Simulation summary

When hcp ruthenium [#194] ([0001] axis strained by +3%, remaining dimensions unchanged) is calculated with MACE-MPA-0 (machine-learned potential) (remark: without LO-TO splitting), the highest zone-center phonon frequency is 162 cm⁻¹.
We ran MACE-MPA-0 (machine-learned potential) on Li3 P1 S1 Se3 [#8] (remark: without LO-TO splitting) and found that its highest zone-center phonon frequency is 464 cm⁻¹.
When Cu1 Ir2 Zn1 [#99] is calculated with DFT (PBEsol) (remark: without LO-TO splitting), the highest zone-center phonon frequency is 229 cm⁻¹.
When Cd1 La1 Sc1 Zn1 [#119] (lattice parameters set to MgLaScCd values) is calculated with PET-OMat-S (machine-learned potential) (remark: without LO-TO splitting), the highest zone-center phonon frequency is 121 cm⁻¹.
We ran DFT (PBEsol) on Mg3V2O8 [Cmce] (+1.2% uniaxial strain along [001]) (remark: without LO-TO splitting) and found that its highest zone-center phonon frequency is 910 cm⁻¹.
We ran MACE-MPA-0 (machine-learned potential) on Ba2 Cu1 N1 Pt1 [#123] (remark: without LO-TO splitting) and found that its highest zone-center phonon frequency is 707 cm⁻¹.
We ran r2SCAN meta-GGA on Ag1 F5 O1 Rb2 Zr1 [#107] (remark: without LO-TO splitting) and found that its highest zone-center phonon frequency is 795 cm⁻¹.
When B1 O4 Ta1 [#216] is calculated with r2SCAN meta-GGA (remark: without LO-TO splitting), the highest zone-center phonon frequency is 1163 cm⁻¹.
We ran r2SCAN meta-GGA on ordered PbSe0.8Te0.2 [#166] (at a pressure of 8 GPa) (remark: without LO-TO splitting) and found that its highest zone-center phonon frequency is 171 cm⁻¹.
We ran PET-OMAD-S (machine-learned potential) on Sc3InN4 [Pmmm] (remark: without LO-TO splitting) and found that its highest zone-center phonon frequency is 593 cm⁻¹.
When O4 Ru1 Ta1 [#109] is calculated with r2SCAN meta-GGA (remark: without LO-TO splitting), the highest zone-center phonon frequency is 803 cm⁻¹.
We ran GFN1-xTB (tight binding) on B2 N1 P1 [#122] (remark: without LO-TO splitting) and found that its highest zone-center phonon frequency is 897 cm⁻¹.
We ran DFT (PBEsol) on B3 In1 P2 Sb2 [#156] (remark: without LO-TO splitting) and found that its highest zone-center phonon frequency is 693 cm⁻¹.
We ran DFT (PBEsol) on ordered CdS0.25Se0.25Te0.5 [#25] (remark: without LO-TO splitting) and found that its highest zone-center phonon frequency is 195 cm⁻¹.
We ran DFT (PBEsol) on Heusler ZrPd2Al [#225] (remark: without LO-TO splitting) and found that its highest zone-center phonon frequency is 243 cm⁻¹.
When solid hydrogen peroxide (HO) [#92] ((110)-plane biaxial strain: +1.6%) is calculated with HSE06+D3 (remark: without LO-TO splitting), the highest zone-center phonon frequency is 3439 cm⁻¹.
When L12 Fe3Pt [#221] ((110)-plane biaxial strain: +2.4%) is calculated with HSE06 hybrid DFT (remark: without LO-TO splitting), the highest zone-center phonon frequency is 277 cm⁻¹.
When Cd1 Cu4 O5 [#119] is calculated with r2SCAN meta-GGA (remark: without LO-TO splitting), the highest zone-center phonon frequency is 457 cm⁻¹.
When ordered Mg0.4Zn0.6Se [#119] is calculated with WC (remark: without LO-TO splitting), the highest zone-center phonon frequency is 350 cm⁻¹.
We ran GFN1-xTB (tight binding) on 2H-WS2 [P63/mmc] (+2.25% shear strain between [0001] and [1-100]) (remark: doubtful: it relaxed to a cell whose proportions differ from the given one's by over 8%; without LO-TO splitting) and found that its highest zone-center phonon frequency is 450 cm⁻¹. As measured, WS2 (P63/mmc) has a highest zone-centre phonon of 438 cm⁻¹ (at 300 K, by infrared reflectance, on a pressed pellet).
When Cu1 Lu3 O6 [#2] (uniaxial strain ε = +1% along [100]) is calculated with MACE-MPA-0 (machine-learned potential) (remark: without LO-TO splitting), the highest zone-center phonon frequency is 612 cm⁻¹.
We ran r2SCAN meta-GGA on Cd1 Cl2 H2 O2 Pb1 [#156] (remark: without LO-TO splitting) and found that its highest zone-center phonon frequency is 3722 cm⁻¹.
We ran DFT (PBEsol) on La2YO3 [P-3m1] (remark: without LO-TO splitting) and found that its highest zone-center phonon frequency is 373 cm⁻¹.
When ScZrTi2Bi2 [I4mm] is calculated with DFT (PBEsol) (remark: without LO-TO splitting), the highest zone-center phonon frequency is 272 cm⁻¹.
We ran PET-OMat-S (machine-learned potential) on Cu1 Ga1 La2 [#25] (remark: without LO-TO splitting) and found that its highest zone-center phonon frequency is 158 cm⁻¹.
When P1 Ru1 Se1 [#14] (at a pressure of 12 GPa) is calculated with optPBE-vdW (remark: without LO-TO splitting), the highest zone-center phonon frequency is 410 cm⁻¹.
We ran MACE-MPA-0 (machine-learned potential) on K2CdTiO4 [I-4] (remark: doubtful: it relaxed to a cell whose proportions differ from the given one's by over 8%; without LO-TO splitting) and found that its highest zone-center phonon frequency is 702 cm⁻¹.
When Rh2ZnAl [Fm-3m] (+2% uniaxial strain along [001], other dimensions held) is calculated with SOGGA11 (remark: without LO-TO splitting), the highest zone-center phonon frequency is 262 cm⁻¹.
When Se3 Sr2 [#109] is calculated with PET-OMat-S (machine-learned potential) (remark: without LO-TO splitting), the highest zone-center phonon frequency is 232 cm⁻¹.
We ran GFN1-xTB (tight binding) on ordered In0.2Al0.8P [#160] (remark: without LO-TO splitting) and found that its highest zone-center phonon frequency is 409 cm⁻¹.
When Ag1 In1 Se1 [#63] (lattice parameters set to KInSe values) is calculated with DFT (PBEsol) (remark: without LO-TO splitting), the highest zone-center phonon frequency is 173 cm⁻¹.
We ran r2SCAN+rVV10 on Cd1 Cl6 Ge2 [#12] (remark: without LO-TO splitting) and found that its highest zone-center phonon frequency is 260 cm⁻¹.